First-principles data

monoclinic NaFe4Au3O12 (Cc) | r2SCAN | calculated density 8.12 g/cm3 | cohesive energy 4.24 eV atom⁻¹ | DOS(EF) 0.142 per eV per atom
rhombohedral BiInO3 (R3c) | r2SCAN+U | calculated band gap 3.5 eV
trigonal FeMoCl6 (P-31c) | r2SCAN+U+rVV10 | heat of formation -1.2 eV atom⁻¹
chalcopyrite MgSiAs2 | HSE06 | calculated band gap 1.8 eV; vs experiment: band gap = 1.83 eV
CoMn2F6 (P-1) | r2SCAN+U | total magnetic moment per atom 0.8 Bohr magnetons per atom
rhombohedral La2NiCoO6 (R-3) | HSE06 | total magnetic moment per atom 0.3 Bohr magnetons per atom
rhombohedral Ti3O (R-3c) | r2SCAN | volume per atom 14 Å³/atom; vs experiment: Ti3O (P-31c): volume = 13.72 Å³/atom (diffraction)
rhombohedral AgBe3S4 (R3m) | r2SCAN+rVV10 | heat of formation -0.8 eV atom⁻¹
MnCoIrGe (F-43m), double counting: fixed, kelvin: 600 | PBEsol+DMFT at 600 K with a fixed double counting, paramagnetic | paramagnetic DMFT band gap 0.0 eV | largest long-lived local moment along one axis in paramagnetic DMFT 3.6 μ_B | largest single-axis instantaneous local moment from dynamical mean-field theory 3.74 μ_B
hexagonal CsScI3 (P63/mmc) | HSE06 | calculated smallest direct gap 0.93 eV
rhombohedral Sc2C (R-3m) | r2SCAN | B0 86 GPa
hexagonal Dy3PtAl3Si2 (P-62m) | PBE | volume per atom 19 Å³/atom
trigonal Cs3MoF6 (P-31m) | PBE | maximum local moment m_max 1.71 μ_B | net magnetization 0.11 T | E(lowest non-FM order) − E(FM) 0.0 meV per magnetic atom
cubic CeNiPd6 (Fm-3m) | r2SCAN | total magnetic moment per atom 0.0 Bohr magnetons per atom
monoclinic CoTaTe2 (P21/c) | r2SCAN+rVV10 | total magnetic moment per atom 0.0 Bohr magnetons per atom
BeB7 (Cm) | r2SCAN | volume per atom 7 Å³/atom
hexagonal MgMn4Se5 (P63/mmc) | r2SCAN+rVV10 | total magnetic moment per atom 0.0 Bohr magnetons per atom
Na2HfO3 (C2/c) | r2SCAN | calculated smallest direct gap 5.45 eV
monoclinic NiFeO(AsO4) (C2/c), transition: Néel | r2SCAN+U fit to orders, Monte Carlo | Néel point from a spin-model fit to magnetic orders 174 K
EuRh2Sb (Cmcm) | r2SCAN | heat of formation -0.6 eV atom⁻¹
Tl2Hg3S4 (C2/c) | r2SCAN+rVV10 | modulus of elasticity in shear 12 GPa | Young's modulus (Y) 33 GPa
cubic Lu2ZnS4 (Fd-3m) | r2SCAN | calculated density 5.76 g/cm3 | energy above the convex hull of competing phases 24 meV per atom | cohesive energy 5.05 eV atom⁻¹
monoclinic CaMnInO4 (C2) | r2SCAN | volume per atom 12 Å³/atom
trigonal PbAlSnBr7 (P3) | optB86b-vdW | total magnetic moment per atom 0.0 Bohr magnetons per atom
TiRhAl (Pnma) | r2SCAN | calculated density 6.69 g/cm3 | cohesive energy 5.41 eV atom⁻¹ | DOS(EF) 0.44 per eV per atom
tetragonal CsMn2F6 (P41212) | a test of r2SCAN+rVV10's magnetic order (no splitting calculated) | HSE06 mean altermagnetic band splitting 0.000 eV
orthorhombic ScPd (Pnma) | r2SCAN | total magnetic moment per atom 0.0 Bohr magnetons per atom
monoclinic La2Mg9Sb8 (C2) | r2SCAN+rVV10 | total magnetic moment per atom 0.0 Bohr magnetons per atom
Sc2SnF8 (Cmc21) | r2SCAN+rVV10, harmonic | softest optical mode frequency at the Γ point (r2SCAN, negative for an unstable mode) 30 cm-1 | highest zone-centre mode frequency from r²SCAN, neglecting LO–TO splitting 647 cm-1 | r2SCAN minimum phonon frequency ω_min over cell-doubling modes (< 0 if imaginary) -39 cm-1 | largest imaginary phonon frequency (r2SCAN, given as negative, 0 if none) -39 cm-1 | ω_max (r2SCAN) 661 cm-1
La4SbTe7 (P-4m2) | r2SCAN | volume per atom 32 Å³/atom
triclinic Cs2BeCrCl6 (P-1) | a learned potential, on a structure that the potential relaxed and DFT didn't | V_MLIP (MLIP-relaxed geometry, not DFT-relaxed) 27.64 Å³/atom | MLFF formation energy E_form of the MLFF-optimised structure without DFT re-optimisation -1.919 eV atom⁻¹ | MLIP energy above competing phases (MLIP-relaxed structure, no DFT relaxation) 9 meV per atom
orthorhombic FeCrO4 (Cmmm) | r2SCAN+U | calculated band gap 0.0 eV